First-principles data

## rock-salt LiCl, based on the r2SCAN crystal structure
r2SCAN0 results
theoretical min. direct gap: 9.05 eV
measured: band gap = 9.4 eV (rock salt, mostly low-temperature values)

## calcite-type MnCO3
rVV10 results
c33: 121 GPa
c44: 39.7 GPa
c66: 57.8 GPa
measured: C33 = 133 GPa (Brillouin scattering), C44 = 44.5 GPa (Brillouin scattering), C66 = 66 GPa (Brillouin scattering)

## Tl2Ba2CaCu2O8 (I4/mmm)
vdW-DF-cx results
enthalpy of formation: -1.64 eV atom⁻¹

## Nb3Ir (Pm-3n)
DFT-r2SCAN results
longitudinal sound velocity: 5.77 km/s
shear wave velocity: 3.11 km/s
Debye temperature: 398 K
measured: Debye temperature = 409 K (A15)

## CeCo3B2 (P6/mmm)
DFT-HSE06 results
total magnetic moment per atom: 0.01 Bohr magnetons per atom

## braunite Mn7SiO12
r2SCAN+rVV10 results
atomisation energy per atom: 5.45 eV atom⁻¹

## KBiSe2 (R-3m)
BEEF-vdW results
enthalpy of formation: -0.82 eV atom⁻¹

## vacancy-ordered double perovskite Cs2SnI6
revPBE results
theoretical min. direct gap: 0.63 eV

## ErVO4 (I41/amd)
optB86b-vdW results
polycrystalline shear modulus G: 53.9 GPa
E_iso: 144 GPa
polycrystalline Poisson's ratio ν: 0.334
c11: 265 GPa
c12: 54.0 GPa
c13: 88.7 GPa
measured: C11 = 256.6 GPa (Brillouin scattering), C12 = 53 GPa (Brillouin scattering), C13 = 79 GPa (Brillouin scattering)

## B2 MgAg (Pm-3m)
DFT-PBE results
unit cell dimension a: 3.335 Å
measured: a = 3.31 Å (β', powder, 295 K, slightly Ag-rich, 17.34 wt% Mg, X-ray diffraction)

## Th2S3 (Pnma)
optB88-vdW results
unit cell dimension a: 10.904 Å
cell length b: 3.938 Å
lattice parameter c: 10.937 Å
measured: a = 10.99, b = 3.96, c = 10.85 Å (diffraction, on the paper's own axes)

## B2 ScCu (Pm-3m)
revTPSS results
unit cell dimension a: 3.218 Å
measured: a = 3.257 Å (experimental lattice constant quoted from earlier work)

## rutile MnF2 (P42/mnm)
DFT (LDA) results
remark: of the electrons alone, at long wavelengths
real part of the refractive index: 1.86
birefringence: 0.0697
measured: refractive index = 1.4 (single crystal, at 6000 nm), size of the birefringence = 0.029 (at 632 nm)

## IrSe2 (Pnma)
PBE+D3 results
enthalpy of formation: -0.34 eV atom⁻¹

## monoclinic CsH2PO4 (P21/m)
PBE+D3 results
atomic volume: 14.7 Å^3/atom
measured: volume = 14.67 Å³/atom (diffraction)

## Be3Mn4Si3O12S (P-43n)
DFT-r2SCAN results
unit cell dimension a: 8.264 Å
measured: a = 8.291 Å (helvite)

## La4FeSb2Se10 (Pbcm)
DFT-PBEsol results
remark: in its own antiferromagnetic order
total magnetic moment per atom: 0.00 Bohr magnetons per atom

## CuNb3O8 (P21/c)
LAK results
theoretical E_g: 0.90 eV
measured: band gap = 1.27 eV (powder, optical absorption edge)

## EuB6 (Pm-3m)
DFT-PBE results
c33: 436 GPa
c44: 63.6 GPa
c66: 63.6 GPa
measured: C44 = 60 GPa (single crystal, 200 K, ultrasonic)

## scheelite-type CaMoO4 (I41/a)
DFT-r2SCAN results
atomisation energy per atom: 5.92 eV atom⁻¹

## Cs3Bi2I6Cl3 (P-3m1)
vdW-DF-cx results
theoretical min. direct gap: 1.96 eV
measured: optical gap = 2.07 eV

## scheelite-type BaWO4 (I41/a)
HSE06+D3 results
polycrystalline shear modulus G: 27.9 GPa
E_iso: 73.3 GPa
polycrystalline Poisson's ratio ν: 0.313
c11: 104 GPa
c12: 60.1 GPa
c13: 44.9 GPa

## chalcostibite CuSbS2 (Pnma)
optB86b-vdW results
enthalpy of formation: -0.29 eV atom⁻¹
measured: formation enthalpy = -127 kJ/mol (at 298 K, by electromotive force measurements)

## pyrite-type OsSe2
SCAN results
unit cell dimension a: 5.937 Å
measured: a = 5.94 Å (C2 (pyrite type), diffraction)